Calculated properties

- InAuSb2 (P-4m2): r2SCAN meta-GGA volume per atom 32 Å³ per atom
- rock-salt TlBr (Fm-3m), -1.2% uniaxial strain along [001]: DFT (PBEsol) volume per atom 35 Å³ per atom; vs experiment: unstrained TlBr (Pm-3m): volume 31.52 Å³/atom (diffraction)
- GaAl₂BAs₄ (No. 8), pressurized to 2 GPa: DFT (PBE) volume per atom 21 Å³ per atom
- HCl (No. 107), pressurized to 1 GPa: DFT-LDA volume per atom 15 Å³ per atom; vs experiment: HCl (Cmc21) at ambient pressure: volume 19.77 Å³/atom (diffraction)
- hexagonal LaCl₃, -0.8% (0001) biaxial strain: PET-MAD-S 1.6 (machine-learned potential) volume per atom 27 Å³ per atom
- PtAu (No. 187): RPBE volume per atom 17 Å³ per atom
- Te-I, uniaxial [11̄00] strain of +0.8%: DFT (PBEsol) volume per atom 32 Å³ per atom; vs experiment: unstrained Te (P3121): volume 33.99 Å³/atom (diffraction)
- Na₂SiO₃ (No. 36), -1% (010) biaxial strain: DFT (PBEsol) volume per atom 13 Å³ per atom; vs experiment: unstrained Na2SiO3 (Cmc21): volume 12.58 Å³/atom (diffraction)
- CdSnO2 (P4mm): PET-OMat-S+D3(BJ) (machine-learned potential) volume per atom 17 Å³ per atom
- EuSrVO₄ (No. 107), uniaxial [100] strain of -1%: DFT (PBEsol) volume per atom 13 Å³ per atom
- wurtzite ZnS: SevenNet-0 (machine-learned potential) volume per atom 20 Å³ per atom; vs experiment: volume 19.81 Å³/atom (diffraction)
- Mg₂CrIr₅B₂ (No. 127): DFT (PBE) volume per atom 13 Å³ per atom
- Mg₄S₂SeTe (No. 156): MACE-MPA-0 (machine-learned potential) volume per atom 27 Å³ per atom
- Sr₃HfTiO₇ (No. 107), -1.2% (001) biaxial strain: DFT (PBEsol) volume per atom 13 Å³ per atom
- fluorite-type PtAl2 (Fm-3m): DFT (PBEsol) volume per atom 17 Å³ per atom; vs experiment: volume 17.20 Å³/atom (diffraction)
- Ag₂NiGeO₄ (No. 25), +1% (001) biaxial strain: DFT (PBEsol) volume per atom 12 Å³ per atom
- LuRh₃Ni₃P₄ (No. 187): DFT (PBE) volume per atom 13 Å³ per atom
- In₃N₂Sb (No. 44): DFT (PBEsol) volume per atom 20 Å³ per atom
- As2Sb2SeTe5 (Pm), +0.5% biaxial strain in the (001) plane: PBE+D3(BJ) volume per atom 29 Å³ per atom
- Hf₂Si₂SeS (No. 99), uniaxial [001] strain of +0.5%: MACE-MPA-0 (machine-learned potential) volume per atom 17 Å³ per atom
- SnSi₃Ge₄ (No. 38), -1.2% (001) biaxial strain: GFN1-xTB (tight binding) volume per atom 24 Å³ per atom
- Cd₈Se₃Te₅ (No. 6): r2SCAN meta-GGA volume per atom 33 Å³ per atom
- 15R-SiC (No. 160), uniaxial [0001] strain of +0.5%: DFT (PBEsol) volume per atom 10 Å³ per atom; vs experiment: unstrained SiC (P3m1): volume 10.34 Å³/atom (diffraction)
- 1:2 ordered perovskite Ba₃MgNb₂O₉, uniaxial [0001] strain of -2.4%: r2SCAN meta-GGA volume per atom 14 Å³ per atom; vs experiment: unstrained Ba3MgNb2O9 (P-3m1): volume 13.65 Å³/atom (diffraction)
- Sr₂TiNbO₆ (No. 123): DFT (PBE) volume per atom 13 Å³ per atom
- LiCdH₂ (No. 123): DFT-LDA volume per atom 11 Å³ per atom
- Pb₂ZrTiO₆ (No. 99): DFT (PBEsol) volume per atom 14 Å³ per atom
- HfZr₄N₅ (No. 166), uniaxial [0001] strain of -1.5%: PET-MAD-S 1.6 (machine-learned potential) volume per atom 12 Å³ per atom
- Cu₆AlPb (No. 25): PET-OMAD-S (machine-learned potential) volume per atom 13 Å³ per atom
- PbTiO₂S (No. 123): DFT (PBEsol) volume per atom 15 Å³ per atom
- α-LiMgP, uniaxial [110] strain of -0.5%: DFT-LDA volume per atom 17 Å³ per atom
- GdO (No. 160): DFT (PBE) volume per atom 20 Å³ per atom